First-principles data

Formula & Space group & Case & Theory & Remark & Result & experiment \\
\hline
wurtzite HgS & - & - & AM05 & - & volume 26.0 Å³/atom & HgS (F-43m): volume = 25.05 Å³/atom (diffraction) \\
TiMn$_{2}$Se$_{6}$ & P$\bar{3}$m1, no. 164 & P = 3 GPa & HSE06 & - & largest atomic spin magnetic moment 3.666 Bohr magnetons & - \\
TaZr$_{2}$S$_{2}$Se$_{4}$ & P3m1, no. 156 & with the lattice vectors of TaMo$_{2}$S$_{2}$Se$_{4}$ & r2SCAN+D3(BJ) & - & ⟨d$_{NN}$⟩ 2.564 Å; mean bond length between the Zr site and its 6 nearest neighbours 2.617 Å & - \\
Cu$_{3}$AgO$_{4}$ & P2, no. 3 & - & HSE06 & doubtful: the average over energy may be far from the value at the Fermi level itself, and can even change the other way & mean density of states in a window of roughly ±0.4 eV centred on E$_{F}$ 0.358 states/eV per atom & - \\
ordered Zn$_{0.5}$Hg$_{0.5}$S$_{0.25}$Se$_{0.5}$Te$_{0.25}$ & Amm2, no. 38 & with the lattice vectors of Zn$_{2}$Cd$_{2}$SSe$_{2}$Te & B1WC & doubtful: the gap is so narrow that the bands may be crossed or inverted & theoretical smallest valence-to-conduction band gap at the same k-point 0.050 eV & - \\
CaTl2CdF6 & P4/mmm & at 3 GPa & HSE06 & - & theoretical smallest valence-to-conduction band gap at the same k-point 5.486 eV & - \\
Mg$_{2}$AgO$_{6}$I & R3, no. 146 & R3-type order, 88% pairs of dissimilar atoms & vdW-DF-cx & doubtful: the gap is so narrow that the bands may be crossed or inverted & theoretical E$_{g}$ 0.11 eV & - \\
BaRhSi & P2$_{1}$3, no. 198 & (110)-plane biaxial strain: -2% & r2SCAN & - & crystal density 6.172 g/cm3; ⟨d$_{NN}$⟩ 2.562 Å; shortest Si–X distance (X in the first shell) 2.350 Å; maximum first-shell bond length around silicon 2.385 Å; strain along the (110) plane normal 2.661 % & - \\
LiUFe$_{4}$As$_{4}$ & Cmmm, no. 65 & - & optB88-vdW & doubtful: it includes the strain energy of another functional's geometry & formation enthalpy -0.28 eV atom⁻¹ & - \\
PdPtNiTe$_{6}$ & P312, no. 149 & - & MACE-MPA-0 (machine-learned potential) & - & formation enthalpy -0.35 eV atom⁻¹ & - \\
HfMo$_{2}$Si$_{2}$C$_{5}$ & P3m1, no. 156 & - & OFR2 & - & mean density of states in a window of roughly ±0.2 eV centred on E$_{F}$ 0.194 states/eV per atom & - \\
Mo2S3 & P21/m & - & mBEEF & doubtful: the average over energy may be far from the value at the Fermi level itself, and can even change the other way & mean density of states in a window of roughly ±0.2 eV centred on E$_{F}$ 0.397 states/eV per atom & - \\
Cs$_{2}$PtTeO$_{6}$ & P$\bar{3}$m1, no. 164 & - & r2SCAN & doubtful & directionally averaged hole effective mass (harmonic mean) 6.038 m_0 & - \\
hexagonal close-packed Ni & - & uniaxial [0001] strain of +3% & PBEsol & - & volume 10.6 Å³/atom & unstrained Ni (Fm-3m): volume = 10.94 Å³/atom (293 K, diffraction) \\
Mn$_{2}$Pt$_{5}$Co & P3m1, no. 156 & - & PBEsol & - & formation enthalpy -0.01 eV atom⁻¹ & - \\
LiGaGeSe4 & I-4 & - & PBEsol & - & polycrystalline shear modulus in the Voigt-Reuss-Hill approximation 16.21 GPa; Hill-averaged Young's modulus 40.81 GPa; stiffness matrix element C11 41.49 GPa; stiffness matrix element C12 12.71 GPa; stiffness matrix element C13 27.06 GPa & - \\